DFT results

Tl4Nb2S11 [C2], (101) surface by r2SCAN meta-GGA → ionization energy 5.2 eV
Cu$_{3}$Mg$_{2}$O$_{6}$Sb [C2/m, monoclinic], (0 1 0)-oriented surface by r2SCAN meta-GGA → ionization energy 4.1 eV
anatase-type zirconium oxide, (1 0 1)-oriented surface by DFT (PBEsol) → ionization energy 7.2 eV
AlO$_{3}$V [R-3, rhombohedral], (01-12)-oriented surface by r2SCAN meta-GGA → ionization energy 4.3 eV
Bi$_{2}$PbS$_{4}$ [R-3m, rhombohedral], (0001)-oriented surface by r2SCAN meta-GGA → ionization energy 6.6 eV
Mn$_{3}$O$_{8}$Zn$_{2}$ [P4$_{3}$32, cubic], (1 1 0)-oriented surface by r2SCAN meta-GGA → ionization energy 7.2 eV
BaFe$_{2}$Ga$_{2}$O$_{12}$Sr$_{5}$ [Amm2, orthorhombic], (0 0 1)-oriented surface by r2SCAN+U → ionization energy 4.3 eV
tungsten(IV) sulfide (WS$_{2}$) [P-62c, hexagonal], (0001)-oriented surface by r2SCAN+D4 → ionization energy 5.6 eV; vs experiment: WS2 (R3m): ionisation energy = 5.74 eV (film, 1 layer)
chalcopyrite AgGaSe2 [I-42d], (110) surface by r2SCAN+rVV10 → ionization energy 5.9 eV
CoSe$_{4}$Zn$_{3}$ [Pmc2$_{1}$, orthorhombic], (0 1 0)-oriented surface by r2SCAN meta-GGA → ionization energy 5.8 eV
BaPbS$_{2}$ [I4$_{1}$/amd, tetragonal], (1 0 0)-oriented surface by r2SCAN+rVV10 → ionization energy 4.4 eV
YAP (yttrium monoaluminate), (1 1 2)-oriented surface by r2SCAN meta-GGA → ionization energy 6.7 eV